Simulation summary

At the Vashishta (force field) level, wurtzite InP (No. 186) (uniaxial strain ∥ [0001]: +1.5%) (remark: without LO-TO splitting) shows a highest optical phonon frequency at Γ of 350 cm⁻¹. Experiment gives unstrained InP (zinc blende (B3), F-43m) a highest zone-centre phonon of 306.9 cm⁻¹ (confocal micro-Raman).

According to DFT (PBE), tetragonal sodium tin oxide (Na2Sn2O5) (No. 123) (remark: without LO-TO splitting) has a highest optical phonon frequency at Γ of 718 cm⁻¹.

According to MACE-MPA-0 (machine-learned potential), Cu4Mn4PAs3 (Amm2) (remark: not the ground state; without LO-TO splitting) has a highest optical phonon frequency at Γ of 250 cm⁻¹.

At the DFT (r2SCAN) level, wurtzite GaAs (uniaxial strain ∥ [0001]: -0.75%) (remark: without LO-TO splitting) shows a highest optical phonon frequency at Γ of 273 cm⁻¹. Experiment gives GaAs (P63mc) a highest zone-centre phonon of 267 cm⁻¹ (nanostructure, Raman scattering at room temperature).

According to PET-OMAD-S (machine-learned potential), rhombohedral SbAlP2 (No. 160) (remark: without LO-TO splitting) has a highest optical phonon frequency at Γ of 474 cm⁻¹.

At the vdW-DF-C09 level, D022 TaAl3 (remark: without LO-TO splitting) shows a highest optical phonon frequency at Γ of 366 cm⁻¹.

At the MACE-MPA-0 (machine-learned potential) level, tetragonal hafnium zirconium titanium sulfide (HfZrTi2S8) (No. 89) (remark: without LO-TO splitting) shows a highest optical phonon frequency at Γ of 332 cm⁻¹.

According to MACE-MPA-0 (machine-learned potential), cubic barium calcium tin oxide (BaCaSn2O6) (No. 225) (remark: without LO-TO splitting) has a highest optical phonon frequency at Γ of 756 cm⁻¹.

At the rigid-ion Morse (force field) level, rutile SnO2 (P42/mnm) (remark: without LO-TO splitting) shows a highest optical phonon frequency at Γ of 857 cm⁻¹. Experiment gives it a highest zone-centre phonon of 773 cm⁻¹ (rutile (cassiterite), Raman).

According to DFT (PBEsol), half-Heusler TiCoAs (No. 216) (applied [001]–[110] shear of +4.5%) (remark: without LO-TO splitting) has a highest optical phonon frequency at Γ of 304 cm⁻¹.

At the DFT (PBE) level, Li2GeO3 (Cmc21) (+0.5% biaxial strain in the (010) plane) (remark: without LO-TO splitting) shows a highest optical phonon frequency at Γ of 762 cm⁻¹.

At the MACE-MPA-0 (machine-learned potential) level, CsCl-type PtAl (remark: without LO-TO splitting) shows a highest optical phonon frequency at Γ of 189 cm⁻¹.

At the GFN1-xTB (tight binding) level, trigonal Ge3Si (No. 164) (biaxial ε_∥ = -1%, (11-20) plane) (remark: without LO-TO splitting) shows a highest optical phonon frequency at Γ of 332 cm⁻¹.

At the GFN1-xTB (tight binding) level, monoclinic Ga3AlAs3Bi (No. 6) (remark: without LO-TO splitting) shows a highest optical phonon frequency at Γ of 297 cm⁻¹.

According to MACE-MPA-0+D3(BJ) (machine-learned potential), cubic BSb (No. 216) (remark: without LO-TO splitting) has a highest optical phonon frequency at Γ of 462 cm⁻¹.

At the MACE-MPA-0 (machine-learned potential) level, orthorhombic intermetallic YHfFe2Co2 (No. 44) (remark: without LO-TO splitting) shows a highest optical phonon frequency at Γ of 262 cm⁻¹.

According to DFT (PBEsol), orthorhombic BiOBr (No. 62) ((001) in-plane biaxial strain of +2.25%, no out-of-plane cell relaxation) (remark: without LO-TO splitting) has a highest optical phonon frequency at Γ of 481 cm⁻¹.

At the DFT (LDA) level, trigonal GeSi5 (No. 164) (remark: without LO-TO splitting) shows a highest optical phonon frequency at Γ of 507 cm⁻¹.

At the MACE-MPA-0 (machine-learned potential) level, monoclinic intermetallic NiAgIn2 (No. 10) (remark: without LO-TO splitting) shows a highest optical phonon frequency at Γ of 198 cm⁻¹.

According to GFN1-xTB (tight binding), trigonal SiGe (No. 164) (biaxial ε_∥ = -2.4%, (0001) plane) (remark: without LO-TO splitting) has a highest optical phonon frequency at Γ of 463 cm⁻¹. In experiments on Si0.5Ge0.5 (diamond-type random alloy, Fd-3m), the highest zone-centre phonon is 490 cm⁻¹ (film, 300 K, Raman scattering).

According to MEAM (force field), rhombohedral intermetallic Fe2CoNi (No. 166) (remark: without LO-TO splitting) has a highest optical phonon frequency at Γ of 296 cm⁻¹.

At the MACE-MPA-0 (machine-learned potential) level, hexagonal gold silver antimonide (AuAg2Sb) (No. 187) (remark: without LO-TO splitting) shows a highest optical phonon frequency at Γ of 133 cm⁻¹.

According to optB88-vdW, tetragonal tin zinc oxide (SnZnO2) (No. 99) (remark: without LO-TO splitting) has a highest optical phonon frequency at Γ of 526 cm⁻¹.

At the SevenNet-l3i5 (machine-learned potential) level, B2 CoFe (Pm-3m) (+1% biaxial strain in the (001) plane) (remark: without LO-TO splitting) shows a highest optical phonon frequency at Γ of 176 cm⁻¹.